Calculated properties

According to r2SCAN, Ga4NAs3 in Pmm2 (on the lattice of Ga4NP3) has an average DOS within approximately ±0.2 eV of the Fermi level of 0.021 states/eV per atom.
According to HSE06, BaY2O4 in Fd-3m has a theoretical band gap Eg of 4.84 eV.
At the r2SCAN level, SrNiSi in P4/nmm (-0.5% biaxial strain in the (001) plane) shows an a-axis length of 3.964 Å, a cell parameter along the c axis of 8.939 Å, a D_calc of 4.124 g/cm³, an average nearest-neighbor distance of 2.582 Å, a distance from strontium to the closest atom in its first coordination shell of 3.200 Å and a largest Sr–ligand distance in the first coordination shell of 3.315 Å.
According to HSE06, ZnGa2GeN4 in I-42m, tetragonal ((001)-plane biaxial strain: +3%) has a theoretical smallest direct gap of 2.686 eV. Experiment gives unstrained ZnGa2GeN4 (alloy, P63mc) a band gap of 3.02 eV.